First-principles data

Task: estimate the HSE06 result for Sc6InN7 (#148).
Answer: theoretical width of the largest electronic gap close to E_F 1.702 eV and theoretical energy of the lowest unoccupied state relative to the highest occupied state 1.702 eV

Task: estimate the r²SCAN+D3(BJ)-ATM result for a substitutional gallium impurity at the zinc site (site 2 of 2) in CdHgZnS3 (#25) (on 1 of 4 sublattice sites).
Answer: theoretical width of the largest electronic gap close to E_F 0.941 eV and theoretical energy of the lowest unoccupied state relative to the highest occupied state 0.000 eV

Task: estimate the mBEEF result for a neutral zirconium vacancy in vacancy-ordered double perovskite rubidium hexachlorozirconate (36-atom cell, μ_i = μ_i(pure element)) (remark: doubtful: it includes the strain energy of another functional's geometry).
Answer: E_form 14.69 eV

Task: estimate the LDA result for CoAl3 (#63).
Answer: near-Fermi-level density of states (DOS, window half-width ≈ 0.4 eV) 0.318 states/eV per atom

Q: What does r2SCAN give for a substitutional beryllium impurity at the chromium site in MoSi2-type Cr2Al (on 1 of 18 sublattice sites)?
A: The near-Fermi-level density of states (DOS, window half-width ≈ 0.4 eV) is 0.687 states/eV per atom.

Task: estimate the LDA result for an YAu2Al2(1 0 0) slab (#139) (d_slab = 10.2 Å).
Answer: E_vac − E_F 4.45 eV

Q: What does r²SCAN+D3(BJ) give for a neutral Ge vacancy in LaGeI (P-3m1) (24-atom cell, from the pure elements) (remark: doubtful)?
A: The E_form is 0.56 eV.

Q: What does BEEF-vdW give for a substitutional nickel impurity at the platinum site in Ir3Pt (#123) (on 1 of 8 sublattice sites)?
A: The near-Fermi-level density of states (DOS, window half-width ≈ 0.4 eV) is 1.186 states/eV per atom.

Task: estimate the r²SCAN+rVV10 result for a neutral selenium vacancy (next to 3 Al) in a sheet of InAlSe3 (calculated in a cell of 45 atoms) (remark: doubtful).
Answer: electron affinity χ 5.83 eV

Q: What does r2SCAN give for a substitutional molybdenum impurity at the ruthenium site in rutile ruthenium dioxide (on 1 of 8 sublattice sites)?
A: The a is 4.527 angstrom, the c is 3.081 angstrom, the average bond length at the dopant site (6 nearest neighbors) is 1.936 angstrom and the change in cell volume per atom is 1.272 %.

Q: What does r2SCAN give for a MgGa(0 1 0) slab (#63) (d_slab = 9.8 Å)?
A: The E_vac − E_F is 3.65 eV.

Q: What does SevenNet-l3i5 (machine-learned potential) give for NaCu3ZrTe2S2 (#35)?
A: The G_VRH is 15.74 GPa, the Young's modulus E in the Hill approximation is 41.57 GPa, the max. Γ phonon freq. (computed cell) is 394.8 cm⁻¹, the Hill-averaged Poisson ratio is 0.321, the v_L (polycrystal) is 3.525 km s⁻¹ and the aggregate shear-wave velocity V_S is 1.810 km s⁻¹.

Q: What does PBEsol give for a (010)-oriented slab of MgPdF4 (t_film ≈ 13 Å, surface ∥ parent {110}_tet)?
A: The E_vac − E_F is 6.30 eV.

Q: What does r2SCAN give for an ordered Al0.5Ga0.5N(11-20) slab (#156) (d_slab = 7.9 Å)?
A: The electron affinity χ is 3.32 eV.

Q: What does HSE06 give for a neutral zirconium vacancy (next to 2 Y and 10 Zr) in YZr11 (#191) (Zr-rich case, periodic cell with 36 atoms) (remark: doubtful: it includes the strain energy of another functional's geometry)?
A: The E_form is 2.51 eV.

Q: What does WC give for an Al2BAs3(0 1 0) slab (#44) (d_slab = 22.8 Å) (remark: doubtful: it includes the strain energy of another functional's geometry)?
A: The surface formation energy is 1.03 J/m².

Task: estimate the PBEsol result for an AgZnGaTe3(0 1 0) slab (#8) (d_slab = 6.5 Å).
Answer: VBM depth below vacuum 5.12 eV

Q: What does r2SCAN give for the (100) surface of Cd2Hg2ZnSe5 (I-4m2) (6.4 Å film)?
A: The electron affinity χ is 4.34 eV.

Task: estimate the r2SCAN result for a Ta5Ru3(1 1 0) slab (#123) (d_slab = 9.0 Å).
Answer: E_vac − E_F 4.40 eV

Q: What does revTPSS give for NaAlSe2 (#122)?
A: The directional harmonic mean hole mass ⟨1/m_h*⟩⁻¹ is 0.627 m₀.

Q: What does HISS give for Te substituting for Al in zinc-blende AlP (F-43m) (6.25% Te)?
A: The theoretical width of the largest electronic gap close to E_F is 0.974 eV and the theoretical energy of the lowest unoccupied state relative to the highest occupied state is 0.000 eV.
Measurements on undoped AlP (F-43m) find a band gap of 2.45 eV (300 K, indirect absorption edge).

Task: estimate the PBEsol result for Ti4ZnGe7 (#119).
Answer: near-Fermi-level density of states (DOS, window half-width ≈ 0.4 eV) 0.395 states/eV per atom

Q: What does HSE06 give for MgY2Te4 (#12)?
A: The a is 15.78 angstrom, the length of lattice vector b is 4.315 angstrom, the c is 7.547 angstrom, the ρ is 5.224 g cm⁻³, the mean nearest-neighbour (NN) spacing is 2.975 angstrom and the β (conventional cell) is 118.1 deg.

Q: What does r2SCAN give for a Co3Pd(1 0 0) slab (#139) (d_slab = 5.4 Å)?
A: The near-Fermi-level density of states (DOS, window half-width ≈ 0.2 eV) is 0.911 states/eV per atom, the spin polarization near E_F is -69.85 % and the maximum local spin moment is 2.144 μB.

Q: What does r2SCAN give for Ni5Cu (P-6m2) (remark: doubtful)?
A: The formation energy is 0.05 eV atom⁻¹.

Task: estimate the OFR2 result for a substitutional bromine impurity at the selenium site in TaW3S6Se2 (#25) (on 1 of 4 sublattice sites) (remark: doubtful: it includes the strain energy of another functional's geometry).
Answer: ΔE_sub -0.25 eV

Q: What does HSEsol give for a substitutional manganese impurity at the magnesium site in anti-bixbyite magnesium nitride (on 1 of 24 sublattice sites)?
A: The theoretical width of the largest electronic gap close to E_F is 2.011 eV, the theoretical energy of the lowest unoccupied state relative to the highest occupied state is 2.011 eV, the net magnetic moment of the simulation cell (spin only) is 5 μB and the maximum local spin moment is 4.328 μB.
Experiment gives undoped Mg3N2 (anti-bixbyite, Ia-3) a band gap of 2.8 eV.

Task: estimate the HSEsol result for the (100) surface of Pd5Sn (C2/m) (8.3 Å film).
Answer: E_vac − E_F 4.86 eV

Q: What does r²SCAN+D3(BJ) give for a ZrV4Ru5(1 1 0) slab (#123) (d_slab = 8.4 Å)?
A: The near-Fermi-level density of states (DOS, window half-width ≈ 0.2 eV) is 0.850 states/eV per atom.

Task: estimate the LDA result for a MgIr4(1 1 0) slab (#87) (d_slab = 4.3 Å) (remark: doubtful: it includes the strain energy of another functional's geometry).
Answer: surface formation energy 3.49 J/m²

Task: estimate the r²SCAN+D3(BJ)-ATM result for a neutral Au vacancy in NbRuAu (Cmcm) (36-atom cell).
Answer: near-Fermi-level density of states (DOS, window half-width ≈ 0.4 eV) 0.510 states/eV per atom

Q: What does HSE06 give for a neutral lead self-interstitial in Pb2CdSSe2 (#107) (calculated in a cell of 30 atoms)?
A: The theoretical width of the largest electronic gap close to E_F is 0.673 eV and the theoretical energy of the lowest unoccupied state relative to the highest occupied state is 0.000 eV.